Calculated properties

We ran MACE-MPA-0 (machine-learned potential) on barium calcium niobium oxide (BaCaNb2O6) (space group #123) and found that its Hill-averaged shear modulus GH is 63.42 GPa, its Young's modulus (Voigt–Reuss–Hill average) is 169.2 GPa, its elastic stiffness coefficient c11 is 321.3 GPa, its elastic stiffness coefficient c12 is 102.3 GPa, its elastic stiffness coefficient c13 is 90.40 GPa and its elastic stiffness coefficient c33 is 321.5 GPa.
When BrCsGeI2 (space group #123) is calculated with r2SCAN+D3(BJ), the orientationally averaged effective hole mass (harmonic average) is 0.049 m_0.
When Sr2ZnBi2 (space group Ibam) is calculated with DFT-PBE, the ΔHf is -0.7 eV atom⁻¹.
When the Fe-Pt-Ni compound Fe3PtNi8 (space group #47) (-3% biaxial strain parallel to (001)) is calculated with DFT-PBEsol, the distance from Pt to its farthest first-shell neighbor is 2.582 Å and the εzz (z normal to the (001) plane) is 3.438 %.
We ran PBE+U on CsO9Si3V (space group #188) and found that its calculated band gap on the k-point mesh, which may exceed the true gap (0 if below 0.1 eV) is 1.59 eV.
When tantalum germanide (TaGe2) (space group #139) (pressure: 9 GPa) is calculated with DFT-PBE (remark: doubtful), the average band velocity magnitude at EF is 6.972 10⁵ m/s.
We ran PET-OMat-S (machine-learned potential) on Co3GeNiSi (space group #6) (+3% biaxial strain parallel to (010)) and found that its volume is 12 A^3/atom.
When baddeleyite-type O2Ti (+3% biaxial strain parallel to (100)) is calculated with DFT-PBEsol (remark: doubtful), the average of the two in-plane principal stresses (tension taken as positive) is 8.260 GPa.
When alpha-cristobalite GeO2 is calculated with WC, the volume is 15 A^3/atom. Experimentally, GeO2 (P42/mnm) has a volume of 9.22 Å³/atom (diffraction).
We ran DFT-PBEsol on PbSc2ZrO6 (space group P21/c) and found that its electron effective mass is 0.57 m_0.
When C4N2Nb3Ta3 (space group #6) is calculated with DFT-r2SCAN, the volume is 12 A^3/atom.
We ran MACE-MPA-0+D3(BJ) (machine-learned potential) on zirconium platinum sulfide (ZrPtS4) (space group #164) and found that its ΔHf is -1.0 eV atom⁻¹.
When As2In3Sb (space group #8) is calculated with DFT (LDA), the volume is 30 A^3/atom.
We ran DFT-PBEsol on BaTiO3 (space group C2221) (+2.4% biaxial strain in the (001) plane) and found that its volume is 14 A^3/atom. Experimentally, unstrained BaTiO3 (R3m) has a volume of 12.84 Å³/atom (diffraction).
When ordered Hf0.5Ti0.5O2 (space group #166) is calculated with LAK, the ΔHf is -3.5 eV atom⁻¹. In the lab, HfTiO4 (orthorhombic alpha-PbO2 type, disordered, Pbcn) shows a formation enthalpy of -2034 kJ/mol (powder, 298 K, oxide-melt solution calorimetry with tabulated oxide enthalpies).
We ran DFT (LDA) on AlBNAs (space group P-6m2) and found that its electron effective mass is 0.15 m_0.